When Nb2AsP [Imm2, No. 44] is calculated with r2SCAN+D3(BJ)-ATM, the volume is 16.6 Å³/atom.
When SiGeS4O12 [P-1] is calculated with r2SCAN meta-GGA, the volume is 12.6 Å³/atom.
When Hf3CoNiSi3 [Cmc21] is calculated with r2SCAN meta-GGA, the volume is 15.0 Å³/atom.
We ran GGA-PBEsol on MgCdTe2 [Cm] and found that its volume is 33.8 Å³/atom.
When AlLu2Y3O9 [P31m, No. 157] is calculated with MACE-MPA-0 (machine-learned potential), the volume is 13.1 Å³/atom.
We ran GGA-PBE on SrBr2 [Pnma, No. 62] and found that its volume is 36.3 Å³/atom. In the lab, SrBr2 (Pnma) shows a volume of 37.65 Å³/atom (diffraction).
When ScBN2 [Pmc21, No. 26] is calculated with GGA-PBEsol, the volume is 9.5 Å³/atom.
When ZrHfSr4O8 [P2/m, No. 10] is calculated with GGA-PBE, the volume is 15.2 Å³/atom.
We ran SevenNet-l3i5+D3(BJ) (machine-learned potential) on TiZrHf2Pb2Ba2O12 [Fmmm, No. 69] and found that its volume is 14.1 Å³/atom.
We ran PET-OMat-S (machine-learned potential) on TaSiC2 [R3m] and found that its volume is 12.4 Å³/atom.
When Bi2S3 [R-3m, No. 166] is calculated with r2SCAN+D3(BJ), the volume is 26.1 Å³/atom. As measured, Bi2S3 (Pnma) has a volume of 25.36 Å³/atom (diffraction).
When WTiS4 [Cm, No. 8] is calculated with GFN1-xTB (tight binding) (remark: doubtful: it relaxed to a cell whose proportions differ from the given one's by over 8%), the volume is 16.7 Å³/atom.
When RuO2 [P42/mnm] is calculated with GGA-PBE, the volume is 10.8 Å³/atom. Experiment gives RuO2 (P42/mnm) a volume of 10.46 Å³/atom (diffraction).
We ran PET-OMat-S (machine-learned potential) on Si10GeCSn8 [P1, No. 1] and found that its volume is 24.6 Å³/atom.
When fcc Cu is calculated with PBE+D3(BJ), the volume is 11.4 Å³/atom. In experiments on it, the volume is 11.79 Å³/atom (293 K, diffraction).
We ran DFT-LDA on ScGaAl2N4 [Pm] and found that its volume is 11.3 Å³/atom.
When Al2In2N3P [Cm, No. 8] is calculated with MACE-MPA-0+D3(BJ) (machine-learned potential), the volume is 14.9 Å³/atom.
When Pt2Al9 [P21/c] is calculated with PET-OMat-S (machine-learned potential), the volume is 16.7 Å³/atom.
We ran rSCAN on Ni2MgO4 [I41/a, No. 88] and found that its volume is 9.8 Å³/atom.
We ran SevenNet-l3i5 (machine-learned potential) on SrCO3 [Pnma, No. 62] and found that its volume is 14.9 Å³/atom. As measured, it has a volume of 12.95 Å³/atom (diffraction).
When Mo3TiGe8 [Pm, No. 6] is calculated with GGA-PBEsol, the volume is 15.7 Å³/atom.
When ZrMnO3 [R3c, No. 161] is calculated with PET-OMat-S (machine-learned potential) (remark: not the ground state), the volume is 12.5 Å³/atom.
We ran GGA-PBEsol on InGaAsBi [R3m, No. 160] and found that its volume is 29.9 Å³/atom.
When GaSc3O6 [R3, No. 146] is calculated with GGA-PBE, the volume is 11.5 Å³/atom.